## monoclinic Cs2Zn2SnTe4 in C2/m, #12
PBEsol results
remark: without LO-TO splitting
highest optical phonon frequency at Γ: 192 cm-1

## tetragonal LiPbTeF in P4/nmm, #129, P = 6 GPa
HSE12s results
calculated min. direct gap: 1.529 eV

## rhombohedral RbYS2 in R-3m, #166, using the CsYS2 cell parameters
HSE06 results
calculated band gap Eg: 3.30 eV
measured: RbYS2 (R-3m): band gap = 4.04 eV (doped, band edge in photoluminescence excitation)

## trigonal InGaTe in P3m1, #156, +2% axial strain along [0001] at fixed cross-section
AM05 results
electronic density of states near the Fermi level (within about 0.2 eV): 0.326 states/eV per atom
mean Fermi velocity ⟨vF⟩: 8.182 10⁵ m/s